Calculated properties

Crystal  Symmetry  Case  Functional  Remark  Result  measured
LaNaO$_6$Zr$_2$  R3  -0.75% axial strain in the [1-100] direction  r²SCAN  -  strain energy per atom 0.531 meV atom⁻¹; uniaxial stress (+ tensile, − compressive) -1.546 GPa  -
Ir$_3$LaNi$_2$  P6/mmm  -  MACE-MPA-0 (machine-learned potential)  -  Voigt–Reuss–Hill shear modulus 76.61 GPa; Young's modulus (Voigt–Reuss–Hill average) 201.7 GPa; C$_{11}$ 268.0 GPa; C$_{12}$ 136.9 GPa; C$_{13}$ 130.7 GPa; C$_{33}$ 321.1 GPa  -
Al$_4$NbPt$_2$Ta$_2$  C222  P = 4 GPa  HSE06  -  density of states within about 0.2 eV of the Fermi energy 0.538 states/eV per atom  -
MnS$_4$Zr$_2$  Fd-3m  opposite spins on successive (001) layers  HSE06  -  computed VBM–CBM gap 0.0 eV  -
GdOSi  C2/m  -  r²SCAN  doubtful  CBM effective mass 0.32 m0  -
Al$_4$Fe$_3$Ru  P4/mmm  -  PBEsol+DMFT  -  highest long-lived on-site d-electron moment in the paramagnetic (PM) phase 0.705 μ_B; max. instantaneous d moment 1.780 μ_B; mass enhancement m*/m 1.741  -
K2BaMnV2O8  P-3m1  -1% biaxial strain in the (11-20) plane  PBEsol  -  CBM effective mass 1.56 m0  -
C$_2$N$_2$Se$_3$  Pnma  -  LDA  without LO-TO splitting  highest optical phonon frequency at Γ 2135 cm⁻¹  highest zone-centre phonon 2130 cm⁻¹ (powder, ATR FT-IR)
CuTaW$_6$  P4/mmm  -  EAM (force field)  -  cell volume per atom 16 Å3/atom  -
In$_2$Se$_4$Zn  R3m  under biaxial strain of +1% in the (0001) plane  SevenNet-0+D3(BJ) (machine-learned potential)  -  strain energy per atom 1.232 meV atom⁻¹; mean in-plane normal stress in the tension-positive convention 0.737 GPa  -
ordered Li$_4$Sn$_{0.5}$Ge$_{0.5}$O$_4$  Amm2  shear strain of +3% between the [010] and [001] directions  HSE06  -  computed E$_g$^dir 5.049 eV; median ħω of optical transitions 11.61 eV  -
CaCoNiSi$_2$  I-4m2  -  optPBE-vdW  -  density of states within about 0.2 eV of the Fermi energy 0.768 states/eV per atom  -
Co$_2$La$_6$Pt  P-31m  at the lattice parameters of La$_6$Co$_2$Ni  PBEsol  -  density of states within about 0.2 eV of the Fermi energy 1.076 states/eV per atom; Voigt–Reuss–Hill shear modulus 10.47 GPa; Young's modulus (Voigt–Reuss–Hill average) 27.91 GPa; C$_{11}$ 49.36 GPa; C$_{12}$ 20.52 GPa; C$_{13}$ 17.20 GPa  -
C$_2$CrN$_2$V$_3$  P-6m2  -  LDA  -  density of states within about 0.2 eV of the Fermi energy 0.748 states/eV per atom; largest local magnetic moment (spin contribution) 0.000 μ_B  -
LuNSc$_2$Zn  P4/mmm  -  PBEsol  -  bulk modulus 108 GPa  -
InGaSTe  Ima2  -  LDA  -  CBM effective mass 0.22 m0  -